La3YAs4 (Cmmm), on the lattice of La3YSb4; MACE-MPA-0 (machine-learned potential) (remark: without LO-TO splitting); highest phonon wavenumber at q = 0 (without LO–TO splitting) 148 1/cm
Zn4SiGeO8 (F-43m); rigid-ion Morse (force field) (remark: without LO-TO splitting); highest phonon wavenumber at q = 0 (without LO–TO splitting) 910 1/cm
Mg3BN3 (P63/m), at p = 3 GPa; PBEsol (remark: without LO-TO splitting); highest phonon wavenumber at q = 0 (without LO–TO splitting) 1027 1/cm
kagome FeGe; PBEsol (remark: without LO-TO splitting); highest phonon wavenumber at q = 0 (without LO–TO splitting) 347 1/cm; vs experiment: FeGe (cubic B20, P213): highest zone-centre phonon 290 cm⁻¹ (single crystal, far-infrared reflectivity)
AgRbSi2 (P4/mmm); r²SCAN+D3(BJ) (remark: without LO-TO splitting); highest phonon wavenumber at q = 0 (without LO–TO splitting) 700 1/cm
BeGeP2 (I-42d); PBEsol (remark: without LO-TO splitting); highest phonon wavenumber at q = 0 (without LO–TO splitting) 619 1/cm
Al2Ga2As3Sb (C2), biaxially strained by -3% in the (001) plane; GFN1-xTB (tight binding) (remark: without LO-TO splitting); highest phonon wavenumber at q = 0 (without LO–TO splitting) 370 1/cm
Ag3TiF7 (Cm); LC-ωPBE (remark: without LO-TO splitting); highest phonon wavenumber at q = 0 (without LO–TO splitting) 576 1/cm
AlGa5P3N3 (P3m1); r2SCAN (remark: without LO-TO splitting); highest phonon wavenumber at q = 0 (without LO–TO splitting) 653 1/cm
CuPO2 (I-42d); PBEsol (remark: without LO-TO splitting); highest phonon wavenumber at q = 0 (without LO–TO splitting) 401 1/cm
AlGa2InAs4 (Pmm2), biaxially strained by +0.8% in the (001) plane; HSE06 (remark: without LO-TO splitting); highest phonon wavenumber at q = 0 (without LO–TO splitting) 370 1/cm
ZrSSe (P63mc); r²SCAN+D3(BJ) (remark: without LO-TO splitting); highest phonon wavenumber at q = 0 (without LO–TO splitting) 327 1/cm